Calculated properties

Sn3P4 (P-43m) | r2SCAN+rVV10 | mean atomic volume: 24.8 Å³ per atom
CaLiO₄P (P31c) | PBEsol | mean atomic volume: 11.6 Å³ per atom [experiment: volume 11.63 Å³/atom (diffraction)]
Mn8FeGe7N16 (P-4) | r2SCAN | mean atomic volume: 11.6 Å³ per atom
Ta2CN (P-6m2) | r2SCAN | mean atomic volume: 11.1 Å³ per atom